DFT results

HISS predicts that Co3Pt4Cu5 (space group P3m1) (-1.5% uniaxial strain along [11-20]) has an average DOS within approximately ±0.4 eV of the Fermi level of 0.309 states/eV per atom, a spin polarisation in the vicinity of the Fermi level of -1.93 % and a maximum site-projected spin moment of 2.386 μB. Experimentally, unstrained Co1 Ga1 U1 (P-62m) has a saturation moment per atom of 0.1867 μB (1.8 K, spontaneous magnetisation along c). GGA-PBEsol predicts that hexagonal Co1 Ga1 U1 (space group P-62m) (under biaxial strain of +1.6% in the (0001) plane) has a net magnetic moment μ of 0.36 Bohr magnetons per atom. r²SCAN gives hexagonal zirconium(II) oxide a length of lattice vector a of 5.286 angstrom, a c lattice constant of 3.195 angstrom, a crystal density of 6.910 g cm⁻³ and a ⟨d<sub>NN</sub>⟩ of 2.185 angstrom. HSE predicts that Rb2SrCdSb2 (space group P-4m2) has an effective mass of electrons of 0.13 m_e. HSE predicts that orthorhombic Cd3 Hg1 S3 Se1 (space group Ima2) has a computed E<sub>g</sub> of 1.42 eV. PET-OMat-S (machine-learned potential) predicts that rhombohedral C1 Y3 (space group R-3m) has a formation energy of -0.20 eV per atom. r2SCAN+rVV10 gives rhombohedral Bi1 Fe2 Nb1 O6 (space group R3) (remark: doubtful) a direction-averaged hole mass m<sub>h</sub> (harmonic mean) of 3.442 m_e. HSE gives orthorhombic Pd1 Pt1 V1 (space group Fddd) (remark: doubtful: it includes the strain energy of another functional's geometry) an energy per atom referenced to the Pmmm atomic arrangement of -7.131 meV per atom. r²SCAN predicts that NaGaBi (space group C2/m) has an average DOS within approximately ±0.2 eV of the Fermi level of 0.073 states/eV per atom. PET-OMat-S (machine-learned potential) gives trigonal As1 Ba1 Mo1 O6 (space group P-31c) an average volume per atom of 15.1 Å³ per atom. MACE-MPA-0 (machine-learned potential) gives monoclinic As1 H4 O8 P1 Tl2 (space group C2) a formation energy of -1.52 eV per atom. GGA-PBEsol predicts that trigonal Co9 Fe1 Pt2 (space group P3m1) (under biaxial strain of +3% in the (11-20) plane) has an average volume per atom of 12.0 Å³ per atom.